Calculated properties

## WRu4Ag3 intermetallic in I4/mmm
PET-OMat-S (machine-learned potential) results
lowest optical phonon frequency at Γ (imaginary shown as negative): 71.02 cm^-1

## ordered CaTe0.5Se0.5 in P4/mmm
GW (G0W0@HSE06) results
computed minimum direct energy gap: 1.481 eV

## Ba3MgTa2O9 in P-3m1, at 9 GPa
DFT-HSE06 results
electron effective mass: 0.64 m_e

## Mn3Cu3Se8 (manganese copper selenide) in R-3m, spins parallel
DFT (LDA) results
cell volume per atom: 18 Å³/atom

## SrAuSn2 in Cmcm
DFT-r2SCAN results
E_form: -0.6 eV per atom

## C4H10N4O2 in P-1, at 4 GPa
HSE06+D3 results
cell volume per atom: 7 Å³/atom
expt.: C4H10N4O2 (P-1) at ambient pressure: volume 8.77 Å³/atom (295 K, diffraction)

## MnFe2Sn intermetallic in P4/mmm
MACE-MPA-0 (machine-learned potential) results
remark: doubtful: it relaxed to a cell whose proportions differ from the given one's by over 8%
E_form: 0.1 eV per atom

## CoZr4N5 in I4/m
PET-OMat-S (machine-learned potential) results
remark: not the ground state
E_form: -1.4 eV per atom

## VTaFe4 intermetallic in F-43m
DFT-PBEsol results
remark: doubtful
cell volume per atom: 12 Å³/atom

## Cd3SnTe4 in Pm-3m, +0.75% shear strain between [110] and [001]
DFT-r2SCAN results
mean nearest-neighbour (NN) spacing: 3.071 Å
minimum first-shell distance around Cd: 3.071 Å
longest Cd–neighbour distance in the first coordination sphere: 3.071 Å

## C10H24Cu2N4O8 in P-1, at 2 GPa
r2SCAN+D3(BJ) results
remark: not the ground state
cell parameter a: 5.910 Å
ρ: 2.070 g/cm^3
mean nearest-neighbour (NN) spacing: 1.179 Å
minimum first-shell distance around H: 1.084 Å
longest H–neighbour distance in the first coordination sphere: 1.097 Å
change in cell volume: -8.301 %

## CaZnO2 (calcium zinc oxide) in Pmmn, -1.2% biaxial strain in the (001) plane
DFT-PBEsol results
cell parameter a: 3.135 Å
lattice parameter b: 4.594 Å
cell length c: 6.334 Å
ρ: 5.005 g/cm^3
mean nearest-neighbour (NN) spacing: 2.161 Å
minimum first-shell distance around Zn: 2.090 Å